{"formula": "Na₂In₂GeSe₆", "sg": "Cc", "xc": "LAK", "formation energy [eV/atom]": -0.86}
{"formula": "cubic Sc₂O₃", "xc": "revPBE", "volume [Å³/atom]": 12.3, "experiment": "volume 11.92 Å³/atom (diffraction)"}
{"formula": "pyrochlore Y2Ti2O7", "sg": "Fd-3m", "xc": "r2SCAN", "cohesive energy [eV per atom]": 7.05}
{"formula": "rubidium terbium selenide RbTbSe₂", "sg": "R3̄m", "xc": "PBE0", "volume [Å³/atom]": 30.9, "experiment": "volume 30.37 Å³/atom (153 K, diffraction)"}
{"formula": "YMnO3", "sg": "P63cm", "xc": "r2SCAN", "volume [Å³/atom]": 12.4, "experiment": "volume 12.49 Å³/atom (diffraction)"}
{"formula": "marshite (CuI)", "case": "cell and ions relaxed in r2SCAN+rVV10", "xc": "DD-RSH-CAM with spin-orbit coupling", "calculated band gap [eV]": 3.61, "experiment": "band gap 3.1 eV (zincblende)"}
{"formula": "α-quartz-type GaAsO₄", "xc": "LAK", "calculated least direct gap [eV]": 4.13}
{"formula": "zinc-blende ZnSe", "sg": "F-43m", "xc": "optB86b-vdW", "isotropic shear modulus [GPa]": 27.1, "isotropic Young's modulus [GPa]": 70.7, "isotropic Poisson's ratio": 0.306, "elastic constant C11 [GPa]": 82.8, "elastic constant C12 [GPa]": 49.6, "elastic constant C13 [GPa]": 49.6, "experiment": "shear modulus 29.1 GPa, Young's modulus 71 GPa (polycrystal), Poisson's ratio 0.28 (polycrystal, CVD), C11 81 GPa (298 K), C12 48.8 GPa (cubic ZnS structure)"}
{"formula": "perovskite BaSnO₃", "xc": "rVV10", "isotropic shear modulus [GPa]": 89.6, "isotropic Young's modulus [GPa]": 220, "isotropic Poisson's ratio": 0.230, "elastic constant C11 [GPa]": 254, "elastic constant C12 [GPa]": 76.8, "elastic constant C13 [GPa]": 76.8, "experiment": "shear modulus 99.9 GPa (cubic, ceramic, 298 K, about 95% dense), Young's modulus 244 GPa (ceramic, 298 K, 95% dense), Poisson's ratio 0.22 (cubic, ceramic)"}
{"formula": "wurtzite CdSe", "sg": "P6₃mc", "xc": "optB86b-vdW", "bulk modulus [GPa]": 49, "experiment": "bulk modulus 54 GPa (polycrystal, 298 K)"}
{"formula": "cubic FeV₂O₄", "xc": "rVV10", "magnetic moment [μB/atom]": 0.00, "experiment": "saturation moment per atom 0.151 μB (spinel)"}
{"formula": "FeB-type YNi", "sg": "Pnma", "xc": "PBE", "lattice constant a [Å]": 7.138, "lattice constant b [Å]": 4.145, "lattice constant c [Å]": 5.487, "experiment": "a = 7.156, b = 4.124, c = 5.515 Å (diffraction, on the paper's own axes)"}